Simulation summary

Compound  Space group  System  Functional  Result  experiment
ScInN$_{2}$  #156  (1+1) SL  DFT (PBEsol)  Voigt–Reuss–Hill shear modulus 46.83 GPa; modulus of elasticity (Hill average) 126.3 GPa; frequency of the highest optical mode at Γ in the computed cell 560.3 1/cm; ν (Hill average) 0.348; polycrystalline longitudinal sound velocity 6.179 km/s; shear sound speed (polycrystalline) 2.980 km/s  -
Fe$_{2}$PdPtNi$_{4}$  #25  (1+1) SL  EAM (force field)  Voigt–Reuss–Hill shear modulus 53.90 GPa; modulus of elasticity (Hill average) 146.1 GPa; frequency of the highest optical mode at Γ in the computed cell 286.8 1/cm; ν (Hill average) 0.355; polycrystalline longitudinal sound velocity 4.607 km/s; shear sound speed (polycrystalline) 2.184 km/s  -
Al$_{2}$Ga$_{2}$P$_{3}$N  #8  (2+2) SL  PET-OMAD-S (machine-learned potential)  Voigt–Reuss–Hill shear modulus 43.91 GPa; modulus of elasticity (Hill average) 111.6 GPa  -
TiCuNiAl  #99  -  PET-OMat-S (machine-learned potential)  Voigt–Reuss–Hill shear modulus 30.52 GPa; modulus of elasticity (Hill average) 85.10 GPa; C$_{11}$ 137.0 GPa; C$_{12}$ 134.5 GPa; C$_{13}$ 126.0 GPa; C$_{33}$ 164.7 GPa  -
La$_{2}$AlGaO$_{6}$  #123  (1+1) SL  SevenNet-l3i5 (machine-learned potential)  Voigt–Reuss–Hill shear modulus 104.2 GPa; modulus of elasticity (Hill average) 263.3 GPa  -
In$_{4}$AsPSb$_{2}$  #6  (1+1) SL  SevenNet-0 (machine-learned potential)  Voigt–Reuss–Hill shear modulus 11.83 GPa; modulus of elasticity (Hill average) 32.15 GPa; ν (Hill average) 0.359; estimated Vickers hardness (empirical correlation) 1.786 GPa; polycrystalline longitudinal sound velocity 3.213 km/s; shear sound speed (polycrystalline) 1.506 km/s  -
SiGeTeS$_{3}$  #3  (2+2) SL  PET-MAD-S 1.6+D3(BJ) (machine-learned potential)  Voigt–Reuss–Hill shear modulus 16.10 GPa; modulus of elasticity (Hill average) 40.20 GPa; ν (Hill average) 0.248; polycrystalline longitudinal sound velocity 3.691 km/s; shear sound speed (polycrystalline) 2.136 km/s; Debye characteristic temperature from elastic data 240.0 K  -
Ag2InGaSe4  P2221  2 + 2 superlattice  SevenNet-0 (machine-learned potential)  Voigt–Reuss–Hill shear modulus 11.47 GPa; modulus of elasticity (Hill average) 31.67 GPa; ν (Hill average) 0.381; polycrystalline longitudinal sound velocity 3.316 km/s; shear sound speed (polycrystalline) 1.455 km/s; Debye characteristic temperature from elastic data 162.1 K  -
Ga$_{4}$P$_{2}$AsSb  #8  -  PET-OMAD-S (machine-learned potential)  Voigt–Reuss–Hill shear modulus 36.69 GPa; modulus of elasticity (Hill average) 92.81 GPa  -
SrH2  Fm-3m  -  PBE+D3(BJ)  Voigt–Reuss–Hill shear modulus 25.66 GPa; modulus of elasticity (Hill average) 62.63 GPa; C$_{11}$ 71.90 GPa; C$_{12}$ 20.04 GPa; C$_{44}$ 25.49 GPa; ν (Hill average) 0.220  -
antifluorite sodium selenide  -  -  DFT (PBEsol)  Voigt–Reuss–Hill shear modulus 15.60 GPa; modulus of elasticity (Hill average) 38.94 GPa; C$_{11}$ 46.63 GPa; C$_{12}$ 15.36 GPa; C$_{44}$ 15.57 GPa; ν (Hill average) 0.248  -
HfTiZr$_{2}$N$_{4}$  #10  (2+2) SL  PET-OMat-S (machine-learned potential)  Voigt–Reuss–Hill shear modulus 135.5 GPa; modulus of elasticity (Hill average) 342.5 GPa; ν (Hill average) 0.263; polycrystalline longitudinal sound velocity 7.074 km/s; shear sound speed (polycrystalline) 4.010 km/s; Debye characteristic temperature from elastic data 589.0 K  -
CuTaO3  R-3c  -  MACE-MPA-0 (machine-learned potential)  Voigt–Reuss–Hill shear modulus 71.91 GPa; modulus of elasticity (Hill average) 193.2 GPa; C$_{11}$ 328.4 GPa; C$_{12}$ 165.3 GPa; C$_{13}$ 154.9 GPa; C$_{33}$ 259.2 GPa  -
SnGePAs  Cm  -  PET-OMat-S (machine-learned potential)  Voigt–Reuss–Hill shear modulus 27.94 GPa; modulus of elasticity (Hill average) 71.08 GPa; ν (Hill average) 0.272; polycrystalline longitudinal sound velocity 3.988 km/s; shear sound speed (polycrystalline) 2.232 km/s; Debye characteristic temperature from elastic data 264.0 K  -
HfTiTa$_{2}$N$_{4}$  #25  (1+1) SL  PET-MAD-S 1.6 (machine-learned potential)  Voigt–Reuss–Hill shear modulus 193.6 GPa; modulus of elasticity (Hill average) 464.3 GPa; ν (Hill average) 0.199; polycrystalline longitudinal sound velocity 6.369 km/s; shear sound speed (polycrystalline) 3.904 km/s; Debye characteristic temperature from elastic data 585.4 K  -
MnFeCo$_{2}$Ni$_{2}$  #99  (1+1) SL  PET-OMat-S (machine-learned potential)  Voigt–Reuss–Hill shear modulus 69.97 GPa; modulus of elasticity (Hill average) 165.8 GPa; ν (Hill average) 0.185; polycrystalline longitudinal sound velocity 4.572 km/s; shear sound speed (polycrystalline) 2.843 km/s; Debye characteristic temperature from elastic data 418.7 K  -
In$_{2}$AlGaSSe$_{3}$  #156  (1+1) SL  PET-OMat-S+D3(BJ) (machine-learned potential)  Voigt–Reuss–Hill shear modulus 17.67 GPa; modulus of elasticity (Hill average) 44.85 GPa; C$_{11}$ 79.46 GPa; C$_{12}$ 27.92 GPa; C$_{13}$ 13.31 GPa; C$_{33}$ 42.51 GPa  -
Al$_{2}$SbAs  #26  (1+1) SL  PET-OMat-S (machine-learned potential)  Voigt–Reuss–Hill shear modulus 32.14 GPa; modulus of elasticity (Hill average) 81.43 GPa; ν (Hill average) 0.267; estimated Vickers hardness (empirical correlation) 4.853 GPa; polycrystalline longitudinal sound velocity 5.093 km/s; shear sound speed (polycrystalline) 2.872 km/s  -
HfMoCN  P-3m1  2 + 2 superlattice  PET-OMAD-S (machine-learned potential)  Voigt–Reuss–Hill shear modulus 153.5 GPa; modulus of elasticity (Hill average) 388.2 GPa; C$_{11}$ 431.1 GPa; C$_{12}$ 127.1 GPa; C$_{13}$ 212.8 GPa; C$_{33}$ 562.2 GPa  -
Cd$_{4}$Zn$_{2}$Se$_{3}$S$_{3}$  #7  (2+2) SL  Stillinger-Weber (force field)  Voigt–Reuss–Hill shear modulus 34.98 GPa; modulus of elasticity (Hill average) 88.89 GPa  -
Cs2IBr  Pmmm  3 + 3 superlattice  PET-OMat-S (machine-learned potential)  Voigt–Reuss–Hill shear modulus 5.70 GPa; modulus of elasticity (Hill average) 14.51 GPa; ν (Hill average) 0.272; polycrystalline longitudinal sound velocity 2.087 km/s; shear sound speed (polycrystalline) 1.167 km/s; Debye characteristic temperature from elastic data 107.3 K  -
AlInGaP$_{3}$  #7  (2+2) SL  GFN1-xTB (tight binding)  Voigt–Reuss–Hill shear modulus 32.85 GPa; modulus of elasticity (Hill average) 85.39 GPa  -
Cu$_{2}$ScGaO$_{4}$  #164  (1+1) SL  DFT (PBEsol)  Voigt–Reuss–Hill shear modulus 50.19 GPa; modulus of elasticity (Hill average) 135.8 GPa; frequency of the highest optical mode at Γ in the computed cell 743.8 1/cm; ν (Hill average) 0.353; polycrystalline longitudinal sound velocity 6.401 km/s; shear sound speed (polycrystalline) 3.054 km/s  -
MnFeCoNi$_{2}$  #6  (1+1) SL  MEAM (force field)  Voigt–Reuss–Hill shear modulus 68.00 GPa; modulus of elasticity (Hill average) 181.1 GPa; ν (Hill average) 0.332; polycrystalline longitudinal sound velocity 5.694 km/s; shear sound speed (polycrystalline) 2.857 km/s; Debye characteristic temperature from elastic data 423.3 K  -
TiNbCN  #156  -  PET-OMAD-S (machine-learned potential)  Voigt–Reuss–Hill shear modulus 134.7 GPa; modulus of elasticity (Hill average) 345.2 GPa; C$_{11}$ 492.2 GPa; C$_{12}$ 173.1 GPa; C$_{13}$ 124.1 GPa; C$_{33}$ 539.8 GPa  TiNbCN (alloy, Fm-3m): Young's modulus = 460 GPa (sound velocity)
fluorite-type barium chloride  -  -  DFT (r2SCAN)  Voigt–Reuss–Hill shear modulus 13.00 GPa; modulus of elasticity (Hill average) 34.40 GPa; C$_{11}$ 55.71 GPa; C$_{12}$ 20.73 GPa; C$_{44}$ 10.64 GPa; ν (Hill average) 0.323  -
Cu$_{2}$ZnSnSe$_{2}$S$_{2}$  #5  (1+1) SL  PET-MAD-S 1.6 (machine-learned potential)  Voigt–Reuss–Hill shear modulus 27.23 GPa; modulus of elasticity (Hill average) 71.75 GPa; frequency of the highest optical mode at Γ in the computed cell 298.3 1/cm  -
triclinic Sr2SeSO6  P-1  2/2 superlattice  MACE-MPA-0 (machine-learned potential)  Voigt–Reuss–Hill shear modulus 23.14 GPa; modulus of elasticity (Hill average) 60.49 GPa; ν (Hill average) 0.307; polycrystalline longitudinal sound velocity 4.518 km/s; shear sound speed (polycrystalline) 2.384 km/s; Debye characteristic temperature from elastic data 317.6 K  -
Na6ZnAl2  C2/m  -  SevenNet-l3i5 (machine-learned potential)  Voigt–Reuss–Hill shear modulus 6.67 GPa; modulus of elasticity (Hill average) 17.80 GPa; frequency of the highest optical mode at Γ in the computed cell 268.3 1/cm; ν (Hill average) 0.334; polycrystalline longitudinal sound velocity 3.956 km/s; shear sound speed (polycrystalline) 1.973 km/s  -
Nb$_{6}$IrAu  #200  (1+1) SL  PET-MAD-S 1.6 (machine-learned potential)  Voigt–Reuss–Hill shear modulus 37.76 GPa; modulus of elasticity (Hill average) 105.3 GPa; frequency of the highest optical mode at Γ in the computed cell 277.7 1/cm  -
SrGaSi  #51  (1+1) SL  PET-OMat-S (machine-learned potential)  Voigt–Reuss–Hill shear modulus 33.83 GPa; modulus of elasticity (Hill average) 82.27 GPa; ν (Hill average) 0.216; polycrystalline longitudinal sound velocity 4.685 km/s; shear sound speed (polycrystalline) 2.820 km/s; Debye characteristic temperature from elastic data 321.3 K  -
anatase hafnium oxide  -  -  DFT (PBEsol)  Voigt–Reuss–Hill shear modulus 46.45 GPa; modulus of elasticity (Hill average) 128.9 GPa; C$_{11}$ 362.5 GPa; C$_{12}$ 105.4 GPa; C$_{13}$ 145.2 GPa; C$_{33}$ 226.1 GPa  HfO2 (P21/c): shear modulus = 109.2 GPa (powder, sonic resonance at room temperature); HfO2 (monoclinic, P21/c): Young's modulus = 246 GPa (ceramic, 298 K)